Computed values

At the r²SCAN level, MgHgCd2Se4 in P2221, orthorhombic (periodic 2/2 multilayer) shows a cell volume per atom of 28.4 Å3/atom.

According to PET-MAD-S 1.6 (machine-learned potential), PtAuIn3 in P2/m (1 + 1 superlattice) has a cell volume per atom of 21.3 Å3/atom.

At the PBEsol level, HgGeS in Pmmn, orthorhombic shows a cell volume per atom of 22.4 Å3/atom.

According to r2SCAN+rVV10, cubic inverse perovskite Sr3SiO has a cell volume per atom of 25.2 Å3/atom. Experimentally, Sr3SiO (Pnma) has a volume of 25.54 Å³/atom (diffraction).

According to PBEsol, Mn3Fe3Co2 in Pmm2 (1 + 1 superlattice) has a cell volume per atom of 10.0 Å3/atom.

According to PET-MAD-S 1.6 (machine-learned potential), Zr2CuAs2 in P63/mmc has a cell volume per atom of 18.0 Å3/atom.

At the r²SCAN level, Mg2Sn2SbPAs2 in P1, triclinic (periodic 1/1 multilayer) shows a cell volume per atom of 28.5 Å3/atom.

According to PBEsol, BaSrCu2Ge4 in C2/m (2 + 2 superlattice) has a cell volume per atom of 21.1 Å3/atom.

According to PBEsol, CeAuSi in P63mc has a cell volume per atom of 21.2 Å3/atom.

At the optPBE-vdW level, CaMgGeSiN4 in I-4, tetragonal (periodic 1/1 multilayer) shows a cell volume per atom of 12.1 Å3/atom.

At the SevenNet-0 (machine-learned potential) level, CdTeSe2 in C2/m shows a cell volume per atom of 27.9 Å3/atom.

At the r²SCAN level, HfMn2AsP in P4/mmm (1 + 1 superlattice) shows a cell volume per atom of 13.8 Å3/atom.

According to r2SCAN+D3(BJ), WNbSe4 in P-6m2 has a cell volume per atom of 21.3 Å3/atom.

According to PET-OMat-S (machine-learned potential), LaCoNi in Imma, orthorhombic has a cell volume per atom of 19.1 Å3/atom.

At the PBEsol level, CoPdMnNi in R-3m (4 + 4 superlattice) shows a cell volume per atom of 11.6 Å3/atom.

According to N12, PdRu in P-6m2, hexagonal (periodic 3/3 multilayer) has a cell volume per atom of 14.1 Å3/atom.